Simulation summary

We ran HISS on monoclinic yttrium niobate (YNbO4) (No. 13) (under uniaxial strain of -1.2% in the [100] direction) and found that its theoretical minimum direct energy gap is 6.279 eV, its E_strained − E_unstrained is 1.463 meV per atom and its σ (uniaxial, tension positive) is -3.218 GPa. Experimentally, unstrained YNbO4 (C2/c) has a band gap of 4.4 eV (transmittance).
When orthorhombic In2KF7 (No. 65) is calculated with rSCAN, the theoretical minimum direct energy gap is 4.747 eV.
When In3AlP3As (Cm) is calculated with DFT-r2SCAN (remark: without LO-TO splitting), the ω_max(Γ) is 412 1/cm.
When orthorhombic ZnPdLaCa (No. 38) is calculated with MACE-MPA-0 (machine-learned potential), the G_Hill is 18.20 GPa, the E_VRH is 48.11 GPa, the ν_H is 0.322, the v_L (polycrystal) is 3.513 km/s, the speed of sound (shear waves, polycrystal) is 1.801 km/s and the Debye temperature from elastic constants is 202.8 K.
When hexagonal SnZnSr (No. 194) is calculated with TASK, the density of states N(E) averaged over approximately E_F ± 0.2 eV is 0.136 states/eV per atom.
We ran DFT-r2SCAN on AuGaSnS4 (I-4) and found that its electron effective mass m* is 0.19 m0.
We ran DFT-HSE06 on tetragonal Rh2Ru4MoTa (No. 123) (remark: doubtful: it includes the strain energy of another functional's geometry) and found that its E_form is -0.29 eV per atom.
When rhombohedral ordered MgS0.8Se0.2 (No. 160) is calculated with DFT-r2SCAN, the lowest zone-centre optic mode frequency (negative when imaginary) is 45.22 1/cm, the average electronic part of the relative permittivity is 3.866, the mean long-wavelength refractive index is 1.966 and the birefringence (n_e − n_o) is -0.003.